Simulation summary

[DFT-r2SCAN] akimotoite (MgSiO3), (0001) face, slab thickness = 13.7 Å: calculated band gap = 4.57 eV; vs experiment: bulk MgSiO3 (enstatite, Pbca): band gap = 8.8 eV (300 K, normal-incidence specular reflectance)
[DFT-HSE06] NaLiH8N6C6O8 (P1, no. 1): calculated band gap = 6.05 eV
[DFT-HSE06] Na6SbBi(11-20) surface (P-6m2, no. 187), slab thickness = 5.4 Å: calculated band gap = 0.80 eV
[GW (G₀W₀@PBE)] NaLi3H4 (Pm-3m, no. 221): calculated band gap = 5.44 eV
[HSE06@PBE] SnGeSiN4(010) surface (P21/m, no. 11), slab thickness = 7.8 Å: calculated band gap = 1.26 eV
[vdW-DF] HfTiNbN3 (Imm2), (010) surface, 6.5 Å film: calculated band gap = 0.00 eV
[DFT-PBEsol] SnSi5(11-20) surface (P3m1, no. 156), 8.0 Å layer with hydrogen surface passivation: calculated band gap = 1.11 eV
[DFT-PBEsol] α-Sr2CrO4(001) surface (I4/mmm, no. 139), slab thickness = 19.1 Å: calculated band gap = 0.00 eV; vs experiment: Sr2CrO4 (I4/mmm): band gap = 0.3 eV (film, in-plane optical conductivity)
[DFT-PBE] ZnSiPAs(11-20) surface (R3m, no. 160), slab thickness = 5.8 Å (remark: doubtful: the gap is so narrow that the bands may be crossed or inverted): calculated band gap = 0.07 eV
[GW (G₀W₀@PBEsol)] Al4AsP3 (P-43m, no. 215): calculated band gap = 1.90 eV
[DFT (LDA)] Bi2Te3 (R-3m), sheet, 3 layers: calculated band gap = 0.41 eV; vs experiment: Bi2Te3 (rhombohedral tetradymite, R-3m): band gap = 0.14 eV (film, 10 layers, 300 K, ARPES)
[AM05] rock-salt ZrN (Fm-3m), (110) surface, 8.1 Å film: calculated band gap = 0.00 eV; vs experiment: bulk ZrN (NaCl type, Fm-3m): band gap = 0 eV (a metal, no gap)
[HSE06@PBE] Cs2Au2I5Br (Fmm2, no. 42): calculated band gap = 1.10 eV
[DFT-PBE] HgZnS2(11-20) surface (P3m1, no. 156), slab thickness = 5.9 Å: calculated band gap = 1.86 eV
[revPBE] KFe2As2 (I4/mmm, no. 139): calculated band gap = 0.00 eV; vs experiment: band gap = 0 eV (a metal, no gap)
[PBE+D3(BJ)] SnGeSe4 (P2/m, no. 10), two-dimensional crystal, 4-layer (remark: doubtful: the gap is so narrow that the bands may be crossed or inverted): calculated band gap = 0.04 eV
[PBE0+D3(BJ)-ATM] GaS (R-3m, no. 166): calculated band gap = 3.01 eV; vs experiment: GaS (3-layer polytype, R-3m): band gap = 2.55 eV (film, room-temperature photoluminescence)
[r2SCAN+SOC] TaN, (10-10)-oriented film, thickness ≈ 7 Å: calculated band gap = 0.00 eV
[HSE06@PBE] MgHgTe2 (R3m): calculated band gap = 0.95 eV
[HSE06@PBE] YLuSiGeO7 (P1, no. 1): calculated band gap = 6.28 eV
[AM05] MnZn4Se5(11-20) surface (R3m, no. 160), slab thickness = 4.1 Å: calculated band gap = 1.21 eV
[DFT-r2SCAN] Al5P2As3 (Imm2), (100) surface, 7.9 Å film: calculated band gap = 1.58 eV
[DFT-PBEsol] Si3GeSn2(11-20) surface (P3m1, no. 156), 4.1 Å layer with hydrogen surface passivation: calculated band gap = 1.89 eV
[DFT-PBE] IrPd2NiGe2 (P4/nmm): calculated band gap = 0.00 eV